DFT results

| crystal | space group | functional | volume [Å³/atom] | experimental value |
|---|---|---|---|---|
| OsAl2 | I4/mmm | vdW-DF-cx | 14 | - |
| orthorhombic HgBa2S5 | Pnma | GGA-PBE | 29 | volume = 27.67 Å³/atom (293 K, diffraction) |
| C15 Mo2Zr | Fd-3m | LAK | 19 | volume = 18.15 Å³/atom (diffraction) |
| MnP-type IrSi | - | GGA-PBE | 14 | volume = 13.99 Å³/atom (diffraction) |
| tetragonal RbH2PO4 | I-42d | vdW-DF-cx | 13 | RbH2PO4 (Fdd2): volume = 13.04 Å³/atom (diffraction) |
| monoclinic CoPS3 | C2/m | revPBE+D3 | 16 | - |
| δ-NbN | - | GGA-PBEsol | 11 | volume = 10.50 Å³/atom (diffraction) |
| orthorhombic Cr3B4 | Immm | PET-OMATPES (a learned potential that was trained on r2SCAN), at its own relaxed structure and not DFT's | 8 | volume = 8.20 Å³/atom (diffraction) |
| rock-salt EuO | - | revPBE+D3 | 16 | volume = 17.01 Å³/atom (diffraction) |
| tetragonal K2CeP2O8 | I41/amd | BLYP | 17 | volume = 15.86 Å³/atom (diffraction) |
| B27-TiB | - | HSE | 10 | volume = 10.67 Å³/atom (diffraction) |
| CsTbCdSe3 | Cmcm | LAK | 33 | volume = 31.23 Å³/atom (153 K, diffraction) |
| Pb2VO2(SeO3)2Cl | P21 | BLYP | 18 | volume = 15.75 Å³/atom (293 K, diffraction) |
| 1T-CrTe2 | - | HSEsol | 25 | - |
| Ti2AlC MAX phase | P63/mmc | vdW-DF3-opt2 | 14 | - |
| rhombohedral BiTlS2 | R-3m | r2SCAN+D3 | 27 | volume = 26.59 Å³/atom (295 K, diffraction) |